Calculated properties

Calculations on AgCd₂InSe₄ (#121) with PET-OMAD-S (machine-learned potential) yield a Voigt–Reuss–Hill shear modulus of 15.00 GPa, an E_VRH of 40.99 GPa, a C11 of 63.32 GPa, a C12 of 45.74 GPa, a C13 of 45.44 GPa and a C33 of 61.32 GPa.
With DFT (LDA), we obtain for YScV2O8 (I-4) an atomic volume of 10.6 Å3/atom.
With DFT-HSE06, we obtain for KIrSe₂ (#160) a heat of formation of -0.80 eV/atom.
With rVV10, we obtain for BN (Fmm2) (+4.5% shear strain between [100] and [010]) (remark: without LO-TO splitting) a highest phonon wavenumber at q = 0 (without LO–TO splitting) of 1322 cm^-1. In experiments on unstrained BN (hexagonal, AA' stacking, P63/mmc), the highest zone-centre phonon is 1366 cm⁻¹ (Raman spectroscopy).
Calculations on Ti₂PtRe (#123) with MS-PBEl yield a heat of formation of -0.76 eV/atom.
With DFT-HSE06, we obtain for In₃Al₂GaN₆ (#12) a calculated E_g^dir of 2.593 eV and a harmonic mean of the directional hole effective masses of 0.550 m_0.
With MACE-MPA-0 (machine-learned potential), we obtain for Ba10CaLa (I4/mmm) (-2% biaxial strain in the (100) plane) an atomic volume of 56.1 Å3/atom.
With PET-OMat-S (machine-learned potential), we obtain for RePt₈ (#139) (remark: without LO-TO splitting) a highest phonon wavenumber at q = 0 (without LO–TO splitting) of 170 cm^-1.
With LAK, we obtain for palladium (Pd) (-0.8% biaxial strain parallel to (110)) a calculated bandgap of 0.00 eV. Measurements on unstrained Pd (Fm-3m) find a band gap of 0 eV (a metal, no gap).
Calculations on Lu₂SSeH₂ (#164) with WC yield a harmonic mean of the directional hole effective masses of 0.199 m_0.
With DFT-PBEsol, we obtain for Ta₂NbAsP₂ (#38) (remark: without LO-TO splitting) a highest phonon wavenumber at q = 0 (without LO–TO splitting) of 375 cm^-1.
Calculations on Ba₂ZnH₆ (#164) with DFT-PBEsol yield a static relative permittivity of 15.6.